{"compound": "GeSc2Te4", "system": "two-dimensional crystal, +0.8% uniaxial strain along a shortest lattice vector", "method": "PET-OMat-S (machine-learned potential)", "energy relative to the unstrained cell [meV/atom]": 0.333, "uniaxial stress, positive in tension [N/m]": 0.620}
{"compound": "Hg6Se3TeS2", "space_group": "P2, monoclinic", "method": "PBEsol", "mean electron mass [m_e]": 0.30}
{"compound": "Nb2Zr2HfN5", "space_group": "R3m, rhombohedral", "system": "+1.6% biaxial strain in the (0001) plane, other dimensions held", "method": "r2SCAN", "mean distance to the nearest neighbour [Å]": 2.259, "shortest distance from N to its first shell of neighbours [Å]": 2.230, "longest distance from N to its first shell of neighbours [Å]": 2.344}
{"compound": "ordered W0.5Mo0.5Se2", "space_group": "Cc, monoclinic", "method": "PBE", "computed smallest direct gap [eV]": 1.087, "measured": "W0.5Mo0.5Se2 (alloy, P63/mmc): smallest direct gap = 1.6 eV (80 K, reflectance)"}
{"compound": "germanium monosulfide", "system": "two-dimensional crystal", "method": "HSE06@PBE", "electron affinity [eV]": 2.96}
{"compound": "ordered SnHf0.5Ti0.5O3", "space_group": "Amm2, orthorhombic", "method": "r2SCAN", "volume [Å³/atom]": 13.5}
{"compound": "Ru9Nb2Ta", "space_group": "P4/mmm, tetragonal", "system": "-2.4% uniaxial strain along [110]", "method": "r2SCAN", "density of states within about 0.4 eV of the Fermi level [states/eV per atom]": 1.057}
{"compound": "Co8Nb3Ti", "space_group": "P-4m2, tetragonal", "method": "PBE", "volume [Å³/atom]": 12.6}